{"formula": "cubic spinel Ge3N4", "xc": "PBE", "K_0 [GPa]": 212, "experiment": "bulk modulus 295 GPa (powder, high-pressure equation of state)"}
{"formula": "monoclinic Bi1 Sb1 Te3", "sg": "P2_1/m, monoclinic", "xc": "optB88-vdW", "G_H [GPa]": 17.72, "E_Hill [GPa]": 44.09, "Hill-averaged Poisson ratio": 0.244}